{"formula": "rhombohedral Ir2Si3Se3", "sg": "R-3, #148", "xc": "DFT-HSE06", "calculated smallest direct gap [eV]": 2.01, "calculated band gap with SOC [eV]": 1.65}
{"formula": "tetragonal K2PdSi5S12", "sg": "P4/nbm, #125", "xc": "DFT-HSE06", "calculated smallest direct gap [eV]": 2.62}
{"formula": "Be3Al2Si3As8", "sg": "P-4", "case": "no spin", "xc": "DFT-HSE06", "calculated smallest direct gap [eV]": 1.66, "density [g cm⁻³]": 4.00}
{"formula": "trigonal SiP2O7NH3", "sg": "P3, #143", "xc": "DFT-HSE06", "calculated smallest direct gap [eV]": 7.91}
{"formula": "orthorhombic Ca3Sn2O7", "sg": "Cmc2_1, #36", "xc": "DFT-HSE06", "calculated smallest direct gap [eV]": 4.52, "density [g cm⁻³]": 5.00, "energy relative to the most stable decomposition products [meV per atom]": 22}
{"formula": "rhombohedral PbZn(BO3)2", "sg": "R-3, #148", "xc": "DFT-HSE06", "calculated smallest direct gap [eV]": 3.52, "calculated band gap with SOC [eV]": 3.03}
{"formula": "tetragonal PbSnF4 (lead tetrafluorostannate)", "sg": "P4/mmm, #123", "xc": "DFT-HSE06", "calculated smallest direct gap [eV]": 4.51, "measured": "PbSnF4 (fluorite, Fm-3m): band gap 3.5 eV (quenched to room temperature)"}
{"formula": "orthorhombic GaSBr", "sg": "Pca2_1, #29", "xc": "HSE06+D3", "calculated smallest direct gap [eV]": 3.88, "calculated band gap with SOC [eV]": 3.76, "density [g cm⁻³]": 3.96, "energy relative to the most stable decomposition products [meV per atom]": -22}
{"formula": "Ga2V4O9", "sg": "P-3c1", "xc": "DFT-HSE06", "calculated smallest direct gap [eV]": 2.37, "density [g cm⁻³]": 5.42, "energy relative to the most stable decomposition products [meV per atom]": 43}
{"formula": "NaB4P5", "sg": "P-4m2", "xc": "DFT-HSE06", "calculated smallest direct gap [eV]": 2.55}
{"formula": "SrIn2S4", "sg": "Fddd", "xc": "DFT-HSE06", "calculated smallest direct gap [eV]": 3.25}
{"formula": "orthorhombic NiFe2O4 (NFO)", "sg": "Imma, #74", "xc": "DFT-HSE06", "calculated smallest direct gap [eV]": 2.84}
{"formula": "La3NiAlS7", "sg": "P63", "xc": "DFT-HSE06", "calculated smallest direct gap [eV]": 3.08}
{"formula": "cubic MgF2 (magnesium fluoride)", "sg": "Fd-3m, #227", "xc": "DFT-HSE06", "calculated smallest direct gap [eV]": 8.58, "measured": "MgF2 (P42/mnm): optical gap 11.8 eV (single crystal)"}
{"formula": "monoclinic BiAsO4 (bismuth(III) arsenate)", "sg": "P2_1/m, #11", "xc": "DFT-HSE06", "calculated smallest direct gap [eV]": 5.15, "calculated band gap with SOC [eV]": 4.52, "density [g cm⁻³]": 6.28, "energy relative to the most stable decomposition products [meV per atom]": -153, "measured": "BiAsO4 (monoclinic, P21/c): density 7.14 g/cm³ (298 K)"}
{"formula": "tetragonal SrAu2F8", "sg": "I-4, #82", "xc": "DFT-HSE06", "calculated smallest direct gap [eV]": 4.72}
{"formula": "LaYSe3", "sg": "Cmcm", "xc": "DFT-HSE06", "calculated smallest direct gap [eV]": 1.66, "calculated band gap with SOC [eV]": 1.11}
{"formula": "orthorhombic Na4AgAsSe", "sg": "Imma, #74", "xc": "DFT-r2SCAN", "calculated smallest direct gap [eV]": 1.39}
{"formula": "triclinic ordered Zr0.5Ti0.5MoO5", "sg": "P-1, #2", "xc": "DFT-HSE06", "calculated smallest direct gap [eV]": 3.42}
{"formula": "delafossite AgInO2", "sg": "R-3m", "xc": "DFT-HSE06", "calculated smallest direct gap [eV]": 2.54, "calculated band gap with SOC [eV]": 1.62, "density [g cm⁻³]": 7.14, "energy relative to the most stable decomposition products [meV per atom]": -30, "measured": "smallest direct gap 3.0 eV (3-layer polytype, powder, diffuse reflectance), band gap 2.0 eV"}
{"formula": "orthorhombic HfSn2O6", "sg": "Pmmm, #47", "xc": "DFT-HSE06", "calculated smallest direct gap [eV]": 3.27, "calculated band gap with SOC [eV]": 3.27}
{"formula": "monoclinic CrMoO6", "sg": "P2_1/m, #11", "xc": "r²SCAN+U+rVV10", "calculated smallest direct gap [eV]": 2.05}
{"formula": "SiC", "sg": "R-3m", "xc": "DFT-HSE06", "calculated smallest direct gap [eV]": 3.39, "measured": "SiC (3C, F-43m): smallest direct gap 6.0 eV (298 K)"}
{"formula": "triclinic RbCu9HgMnSb4S13", "sg": "P1, #1", "xc": "DFT-HSE06", "calculated smallest direct gap [eV]": 2.14, "density [g cm⁻³]": 4.84}